TiCl2 [P-3m1] was studied in DFT-HSE06, where its calculated band-gap energy equals 0.0 eV. KCuWN2 [P-4m2] was studied in HSE03, where its calculated band-gap energy equals 0.0 eV. Within DFT-PBEsol, Pb3ZrTi2O9 [Cmmm] is found to have an effective mass of electrons of 0.68 m_e. Within SevenNet-0 (machine-learned potential), Mg2Mn3AlSe8 [R-3m] is found to have an E_f of -0.7 eV atom⁻¹. A sheet of PbZnTe2 (+0.5% biaxial strain in its plane) was studied in DFT-PBE, where its calculated minimum direct energy gap equals 1.290 eV. hcp Hf [P63/mmc] (-0.75% biaxial strain in the (10-10) plane) was studied in DFT-PBEsol, where its lowest q = 0 optical phonon frequency ν_opt (minus sign if imaginary) equals 79.65 cm^-1. BaAg2ZrTe4 [Cmm2] (+3% uniaxial strain along [100]) was studied in DFT-r2SCAN, where its lowest q = 0 optical phonon frequency ν_opt (minus sign if imaginary) equals 30.81 cm^-1. TiNbVN3 [P-6m2] (ordered, space group P-6m2, 14% unlike pairs) was studied in PW91 (remark: doubtful: it includes the strain energy of another functional's geometry), where its ΔE vs. P3m1 order equals 2.161 meV atom⁻¹. Within DFT-PBE, ZnSiSb2 [I-42d] is found to have an effective mass of electrons of 0.02 m_e. TaW2MoS8 [P3m1] (+1.5% axial strain in the [1-100] direction) was studied in DFT (LDA), where its average DOS within approximately ±0.4 eV of the Fermi level equals 0.166 states/eV per atom. Within rev-vdW-DF2, Hf2PtS4Se2 [P-3m1] is found to have an average volume per atom of 22 Å^3/atom. BN [Fm-3m] was studied in LDA (VWN), where its calculated minimum direct energy gap equals 5.618 eV. Experimentally, BN (hexagonal (h-BN), P63/mmc) has a smallest direct gap of 6.4 eV (film, 300 K, photocurrent spectroscopy). CdMnSe2 [Cm] was studied in LAK, where its maximum local spin moment equals 4.356 μB. Within DFT (LDA), Cd2SSe [R-3m] is found to have an average volume per atom of 20 Å^3/atom. Within PBE0@PBE, wurtzite MgTe is found to have a calculated band-gap energy of 4.0 eV. When MgTe (P63mc) is measured, the band gap is 3.49 eV (β, wurtzite, direct). rutile SnO2 (ε_biax = +1.2% in the (110) plane) was studied in PET-MAD-S 1.6 (machine-learned potential), where its lowest q = 0 optical phonon frequency ν_opt (minus sign if imaginary) equals 126.4 cm^-1.